formula; symmetry; system; theory; remark; result; expt.
C15 PuAl2; -; neutral Al_Pu, 24-atom supercell; HSE06; doubtful: the moment doesn't fit the electron count, so bands are partly filled on this k-mesh; "calculated HOMO-LUMO energy gap ΔE_HL 0.000 eV; total spin magnetic moment of the cell 4.755 μ_B; highest spin moment of any atom 5.432 μ_B"; -
In8P3As5; P3m1, No. 156; neutral V_As (site 2 of 5), 48 atoms per supercell, pure elements as reference; SevenNet-0 (machine-learned potential); -; E_f 1.4 eV; -
MgZn2S2Se(100) surface; Imm2, No. 44; 11.7 Å thick film; vdW-DF2; doubtful: it includes the strain energy of another functional's geometry; surface formation energy 0.5 J m⁻²; -
La4Pt3Ni; Pmm2, No. 25; -; rMS-RPBEl; -; mean density of states in a window of roughly ±0.4 eV centred on E_F 0.741 states/eV per atom; -
MgZr2; -; (10-11) film, about 14 Å thick; PBEsol; -; mean density of states in a window of roughly ±0.2 eV centred on E_F 0.915 states/eV per atom; -
YAsO; Imm2; (100) surface, 3.9 Å film; HSE06; -; calculated minimum vertical band gap 1.113 eV; -
NiAu5; C2/m, No. 12; -; EAM (force field); doubtful: it relaxed to a cell whose proportions differ from the given one's by over 8%; lowest Γ-point phonon frequency excluding acoustic modes (imaginary reported as negative) 53.41 1/cm; -
YCu4; I4/mmm, No. 139; -; r2SCAN; -; heat of formation -0.1 eV atom⁻¹; -
Mg2AuSn; P4/mmm; -; HSE03+SOC; -; ⟨v_F⟩ 10.04 10⁵ m/s; -
BaAg4Sb2; P42/mnm, No. 136; -; vdW-DF3-opt2; -; mean density of states in a window of roughly ±0.4 eV centred on E_F 0.268 states/eV per atom; -
Ca2MgPd3Sb4; P-4m2; neutral Sb vacancy (site 1 of 3), 30-atom cell, from the pure elements; PET-OMat-S (machine-learned potential); -; E_f 0.7 eV; -
Sr4Mg3Ag; -; (110) film, about 11 Å thick (on the ordered crystal's own axes), with Ca for the outermost Sr; PBEsol; -; calculated E_gap 0.0 eV; -
MgCN2; R-3m, No. 166; -; r2SCAN; -; "cell length a 3.255 angstrom; c-axis length 14.13 angstrom"; a = 3.273, c = 14.128 Å (powder X-ray diffraction)
LaAu2ZnAl(100) surface; I-4m2, No. 119; 4.2 Å thick film; PBEsol; -; surface formation energy 1.3 J m⁻²; -
PdNiGe; P4/nmm; neutral He interstitial, 24-atom cell, from the pure elements; PET-OMat-S (machine-learned potential); -; E_f 24.2 eV; -
Ba2Ca3Ag2; C2/m, No. 12; -; r²SCAN+SOC; -; average volume per atom 39 A^3/atom; -
Ir4Ni; R-3m, No. 166; -; r2SCAN; -; "cell length a 2.699 angstrom; c-axis length 32.28 angstrom"; -
YCu2Si2; Fmmm, No. 69; -; HSE12s; -; "mean density of states in a window of roughly ±0.4 eV centred on E_F 0.182 states/eV per atom; G_VRH 81.31 GPa; isotropic Young's modulus in the Voigt–Reuss–Hill (VRH) scheme 197.2 GPa; Hill-averaged Poisson ratio 0.212; isotropic aggregate V_P 6.242 km s⁻¹; v_t (polycrystal) 3.772 km s⁻¹"; -
Rh2Ni3; -; (001) slab, approximately 13 Å thick, {110} in cubic notation; r2SCAN; -; total magnetic moment per atom 0.9 Bohr magnetons per atom; -
Ca7Sn2GeN2; Cmmm; neutral Sn-on-Ca antisite (site 1 of 4), 24-atom cell, from the pure elements; PBEsol; -; E_f 1.4 eV; -
Ag2TeI4(100) surface; I4/m, No. 87; 4.0 Å thick film; LDA; -; E_vac − E_F 5.9 eV; -
NiPS(010) surface; Pca21, No. 29; 11.0 Å thick film; PBEsol; -; E_vac − E_F 5.1 eV; -
WRh3; I4/mmm; (100) surface, 9.5 Å film; HSE06; -; mean density of states in a window of roughly ±0.2 eV centred on E_F 0.521 states/eV per atom; -
Al2S2Se; I41md, No. 109; -; WC; doubtful: it includes the strain energy of another functional's geometry; heat of formation -1.0 eV atom⁻¹; -
TiIrPdCu(110) surface; F-43m, No. 216; 8.5 Å thick film; r2SCAN; -; mean density of states in a window of roughly ±0.2 eV centred on E_F 0.474 states/eV per atom; -
HfTi3Ir2Al16; I4mm, No. 107; -; r2SCAN; -; average volume per atom 16 A^3/atom; -
InGa2N3; Pmn21, No. 31; -; RS-DDH; -; "calculated widest gap in the density of states around E_F 1.481 eV; calculated HOMO-LUMO energy gap ΔE_HL 1.481 eV"; -
AgSnAsTe3; P21/m, No. 11; Ga_Sn, substitution level 1/4; r2SCAN; -; "cell length a 8.761 angstrom; unit-cell parameter b 4.107 angstrom; c-axis length 9.937 angstrom; average distance from the dopant site to its 10 nearest neighbors 3.402 angstrom; lattice volume change on a per-atom basis -1.218 %"; -
Zn2ZrF8(001) surface; C2/m, No. 12; 12.8 Å thick film; PBEsol; -; E_vac − E_CBM 3.6 eV; -
MgPb2S2Se; P3m1; (11-20) surface, 8.1 Å film; PET-OMat-S (machine-learned potential); -; surface formation energy 0.2 J m⁻²; -
TaVMo2O11; R3m, No. 160; -; r²SCAN+D3(BJ); -; average volume per atom 15 A^3/atom; -
TaNbAgF12; P1; -; r²SCAN+D3(BJ); -; "mean density of states in a window of roughly ±0.4 eV centred on E_F 0.197 states/eV per atom; ΔE_mix vs. P-1 Ta2AgF12 and P-1 Nb2AgF12 -0.089 meV/atom"; -